Computed values

monoclinic HfTi2Co3Ge2Si (space group Pm, #6) was studied in DFT (r2SCAN) (remark: doubtful: it includes the strain energy of another functional's geometry), where its enthalpy of formation equals -0.62 eV per atom. β-Na3SbS4 (001) (17.8 Å thick) was studied in DFT-PBEsol, where its ionisation energy equals 6.13 eV. Within hybrid DFT (HSE06), monoclinic Ge3SSeTe (010) (space group Cm, #8) (8.0 Å thick) is found to have an electron affinity of 3.91 eV. Within optB88-vdW, an ultrathin sheet of rhombohedral PdPtAsI (space group R3m, #160) (3L) is found to have a mean density of states in a window of roughly ±0.2 eV centred on E_F of 0.430 states/eV per atom. Within DFT-PBEsol, orthorhombic PtPdSi2 (010) (space group Pmn21, #31) (11.1 Å thick) is found to have a mean NN distance of 2.411 Å, a height difference between the highest and lowest nuclei in the film of 10.06 Å and a separation of the closest pair of atoms of 2.376 Å. Within PET-OMAD-S (machine-learned potential), D019 Ti3Ga (0001) (20.7 Å thick) is found to have a surface energy σ of 1.89 J m⁻². Within DFT-PBE, cubic Ba2TiNbO6 (space group Fm-3m, #225) is found to have a mean density of states in a window of roughly ±0.4 eV centred on E_F of 0.227 states/eV per atom. Within DFT-PBE, trigonal TiMoS3Se (space group P3m1, #156) is found to have a mean density of states in a window of roughly ±0.4 eV centred on E_F of 0.278 states/eV per atom. orthorhombic AgTlSe (010) (space group Pnma, #62) (7.0 Å thick) was studied in HSE06@PBE, where its electron affinity equals 3.56 eV. An ultrathin sheet of rhombohedral WSSe (space group R3m, #160) (1L) was studied in DFT (r2SCAN), where its theoretical min. direct gap equals 1.928 eV. As measured, WSSe (alloy, P63/mmc) has an optical gap of 1.77 eV (1 layer, micro-photoluminescence peak). AlGa3O6 (space group Cm) was studied in HSE06@PBE, where its theoretical band gap E_g equals 4.48 eV. In experiments on Al0.5Ga1.5O3 (alloy, monoclinic beta, C2/m), the band gap is 5.15 eV (film, XPS energy loss onset). tetragonal Pb2MgSeTe2 (110) (space group I4mm, #107) (6.3 Å thick) was studied in DFT-PBEsol (remark: doubtful: it includes the strain energy of another functional's geometry), where its surface energy σ equals 0.25 J m⁻². A Si-on-As substitution in zinc-blende GaAs (space group F-43m, #216) (6.25% Si doping) was studied in DFT (r2SCAN), where its lattice parameter a equals 5.662 Å, its average bond length at the dopant site (4 nearest neighbors) equals 2.383 Å and its relative change in mean atomic volume equals -0.280 %. Within DFT-PBE, hexagonal TaC (11-20) (space group P63/mmc, #194) (5.6 Å thick) is found to have a mean density of states in a window of roughly ±0.2 eV centred on E_F of 0.414 states/eV per atom. A sheet of LiFeI4 (space group C2/m) (2 layers) was studied in rev-vdW-DF2, where its mean NN distance equals 2.770 Å, its height difference Δz between the highest and lowest atoms equals 9.916 Å and its average layer-to-layer distance equals 6.652 Å. A Si-on-Ga substitution (site 3 of 3) in rhombohedral Ga3AlSb4 (space group R3m, #160) (8.33% Si doping) was studied in DFT-PBEsol, where its lattice parameter a equals 4.347 Å, its unit-cell edge length c equals 42.42 Å, its average bond length at the dopant site (4 nearest neighbors) equals 2.642 Å and its relative change in mean atomic volume equals 0.604 %. A Si-on-P substitution (site 3 of 3) in rhombohedral In3Al4P3As4 (space group R3m, #160) (sublattice concentration 1/12) was studied in DFT-PBEsol, where its lattice parameter a equals 4.078 Å, its unit-cell edge length c equals 69.93 Å, its average bond length at the dopant site (4 nearest neighbors) equals 2.502 Å and its relative change in mean atomic volume equals 0.241 %. cubic VCo2Si (space group Fm-3m, #225) was studied in SevenNet-0 (machine-learned potential), where its volume equals 11.4 A^3/atom. trigonal InGaSe2 (space group P-3m1, #164) was studied in PBE+D3(BJ), where its theoretical band gap E_g equals 0.38 eV. Neutral antisite Se on the S sublattice in hexagonal ZrSSe (space group P-6m2, #187) (24 atoms per supercell) was studied in PBE+D3(BJ), where its mean radial shift ⟨Δr⟩ of the defect's first neighbours (negative if inward) equals 0.085 Å and its largest displacement of a host atom equals 0.233 Å. Within HSE06@PBE, orthorhombic Mg3Cd2Zn3S8 (space group Cmm2, #35) is found to have a theoretical band gap E_g of 3.25 eV. chalcopyrite CuInSe2 (110) (space group I-42d, #122) (8.2 Å thick) was studied in DFT-PBEsol, where its electron affinity equals 4.38 eV. In the lab, CuInSe2 (I-42d) shows an electron affinity of 4.58 eV. triclinic Ga2Al2SiGeO10 (space group P1, #1) was studied in DFT-PBEsol (remark: doubtful: it includes the strain energy of another functional's geometry), where its enthalpy of formation equals -2.35 eV per atom. Within PET-OMat-S (machine-learned potential), trigonal Cd2AsBr (11-20) (space group P3m1, #156) (8.9 Å thick) is found to have a surface energy σ of 0.11 J m⁻².